Crystal, Symmetry, System, Theory, Cell volume per atom [Å³/atom], measured
LiMg2Be2B, "R-3m, no. 166", -, r2SCAN, 14.8, -
K2CuF5, "Pnma, no. 62", -, r2SCAN, 14.2, -
Li2BaSr(PO4)2, "P-3, no. 147", -, r2SCAN, 13.0, -
SrCaSi2P4, I-4, -, r2SCAN+rVV10, 22.0, -
YThBi, "P4/nmm, no. 129", -, r2SCAN+rVV10, 30.6, -
Pb4HgS5, C2/m, -, r2SCAN+rVV10, 26.0, -
hexagonal perovskite rubidium magnesium hydride, -, -, r2SCAN+rVV10, 14.1, -
Ba2Zn2Te3F2, "I-4m2, no. 119", -, r2SCAN, 27.3, -
Tl3Ti3I14, "P-1, no. 2", -, r2SCAN+rVV10, 37.7, -
Nb3Br7, "I4/mmm, no. 139", -, r2SCAN+D4, 28.9, -
RbTiF4, "P4/mmm, no. 123", -, r2SCAN+U, 17.1, -
HgZnGeS4, "P-42c, no. 112", -, HSE06, 23.7, -
KRh(CN)2, Cmcm, -, r2SCAN, 16.6, -
IrTa3S6, "P63/mcm, no. 193", without spin polarization, r2SCAN, 17.2, -
alpha-titanium nitride bromide, "Pmmn, no. 59", -, vdW-DF3-opt2, 18.1, volume = 18.26 Å³/atom (diffraction)
Ni3Fe3O8, C2/m, -, r2SCAN, 10.0, -
LuFeF6, "Fm-3m, no. 225", -, r2SCAN+U, 16.8, -
Cs8Co2S5I3, "Cm, no. 8", -, r2SCAN+rVV10, 41.1, -
LuAgS2, I41md, -, HSE06, 21.3, -
Si3(NH3)NH4Br7, "P1, no. 1", -, r2SCAN+D4, 22.7, -
Mg2H(BH4)3, "R32, no. 155", -, r2SCAN, 15.3, -
CH5PO, "C2/m, no. 12", -, r2SCAN+rVV10, 9.7, -
CaW2B2, I4/mmm, -, PBE, 16.2, -
SrCdHf2O6, "R3, no. 146", -, r2SCAN+rVV10, 13.8, -